Calculated properties

Na2CdSnS4 in C2
functional: BEEF-vdW
formation energy per atom: -0.84 eV atom⁻¹

inverse spinel Fe2O4Ti in No. 74
functional: HSE06
formation energy per atom: -2.27 eV atom⁻¹
lab value: Fe2O4Ti (spinel, Fd-3m): formation enthalpy -1501.2 kJ/mol, or -2.2227 eV/atom (298 K)

Te3Tl2 in No. 9
functional: r2SCAN-L
formation energy per atom: -0.22 eV atom⁻¹
lab value: Te3Tl2 (C2/c): formation enthalpy -90.2 kJ/mol (at 298 K, by electromotive force measurements)

Cl7Nb3Se5 in No. 11
functional: rVV10
formation energy per atom: -1.11 eV atom⁻¹

Pd2ZrIn in Fm-3m, on the r2SCAN structure
functional: RPA
remark: from hcp Zr and fcc In
formation energy per atom: -0.77 eV atom⁻¹

antiferroelectric orthorhombic HfO3Pb
functional: r2SCAN
formation energy per atom: -2.78 eV atom⁻¹

Ge2Na2S6Zn in No. 9
functional: optB86b-vdW
formation energy per atom: -0.75 eV atom⁻¹

C15 TaV2 in No. 227
functional: optB86b-vdW
formation energy per atom: -0.10 eV atom⁻¹